Calculated properties

Formula; Symmetry; Method; Least direct gap within one spin by G0W0 from HSE06 [eV]; Splitting of the conduction edge between the spins by G0W0 from HSE06 [eV]; Band gap by G0W0 from HSE06 [eV]; Splitting of the valence edge between the spins by G0W0 from HSE06 [eV]; measured
α-CrO(OH); R3m, no. 160; G₀W₀@HSE06; 5.71; 0.00; 5.64; 0.00; CrO(OH) (phase not stated): optical gap 3.0 eV (n-type inner layer of passive film on Cr, pH 8.5 buffer, photocurrent spectroscopy)
Ni5O6; C2/m; G₀W₀@HSE06; 2.26; 0.20; 1.82; 0.13; -
CoF2; P4_2/mnm, no. 136; G₀W₀@HSE06; 7.10; 0.00; 6.99; 0.00; -
VSbO4; I4_1md, no. 109; G₀W₀@HSE06; 2.69; 0.26; 2.10; 2.19; -
α-FeF3; -; G₀W₀@HSE06; 7.99; 0.00; 7.98; 0.00; -
BaMn2O3; Immm, no. 71; G₀W₀@HSE06; 3.57; 0.00; 3.27; 0.00; -
SrCrF4; I4/mcm, no. 140; G₀W₀@HSE06; 7.47; 0.75; 6.71; 4.35; -
SrMnO3; Pm-3m, no. 221; G₀W₀@HSE06; 2.52; 0.00; 2.52; 0.00; SrMnO3 (4H hexagonal perovskite, P63/mmc): band gap 2.5 eV (film, UV-Vis transmission)
KCrS2; R-3m, no. 166; G₀W₀@HSE06; 3.61; 0.26; 3.38; 0.17; -
MnF3; C2/c, no. 15; G₀W₀@HSE06; 4.12; 2.37; 4.12; 3.32; -
Li2MnSnO4; I-4m2; G₀W₀@HSE06; 3.16; 0.00; 3.05; 0.00; -